With r²SCAN, we obtain for a neutral vacancy on the Pt sublattice in Pd6Pt2V (Fmmm, no. 69) (27-atom host supercell, chemical potentials taken from the elemental phases) an E_form of 1.28 eV.

Calculations on a neutral Sr vacancy in Sr3AuIn3Ge2 (P31m) (27-atom cell) with EV93 yield an electronic DOS in a window of about ±0.4 eV centered on the Fermi energy of 0.369 states/eV per atom.

Calculations on Pd2Ag2Zn (I4/mmm) with HSEsol yield a computed band gap Eg of 0.00 eV.

With PBEsol, we obtain for the Ba2FN (10-10) surface (R-3m, no. 166) (10.2 Å slab) an E_surf of 0.71 J m⁻².

With HSE06, we obtain for the Au3Ni (1 1 0) surface (P4/mmm, no. 123) (6.1 Å slab) (remark: doubtful: it includes the strain energy of another functional's geometry) an E_surf of 1.21 J m⁻².

With r²SCAN, we obtain for CaS3SeSr (Aem2, no. 39) a ⟨dNN⟩ for S of 2.156 Å.

With PBEsol, we obtain for a neutral Nb self-interstitial in Ba2BiNbO6 (R3, no. 146) (supercell size: 30 atoms) a computed maximum gap around the Fermi energy of 1.555 eV and a computed E_gap (HOMO-LUMO) of 0.000 eV. Experimentally, Ba2BiNbO6 (double perovskite, R-3) has a band gap of 2.8 eV (film, 300 K, UV-vis-NIR absorption).

With r²SCAN, we obtain for Au4C6SSe5 (P1, no. 1) (remark: doubtful: it includes the strain energy of another functional's geometry) a formation energy of 0.16 eV per atom.